Calculated properties

Calculations on wurtzite-stannite Cu2CdGeS4 [Pmn21] with r2SCAN+D3(BJ)-ATM yield a V/N of 19.5 Å³ per atom. Measurements on it find a volume of 19.85 Å³/atom (diffraction).
With optB88-vdW, we obtain for tetragonal Ba1 O2 Sr1 [P4/mmm, No. 123] (remark: doubtful: the cell and its end members may not have kept one structure) a mixing enthalpy with respect to Fm-3m BaO and Fm-3m SrO of 53.29 meV atom⁻¹.
With BLYP, we obtain for tetragonal Bi2 Li2 Mg1 Zn1 [P-4m2, No. 115] a calculated Eg of 0.00 eV.
Calculations on trigonal Bi2 In2 Te5 [P-3m1, No. 164] with r2SCAN+D3(BJ) yield a V/N of 32.5 Å³ per atom.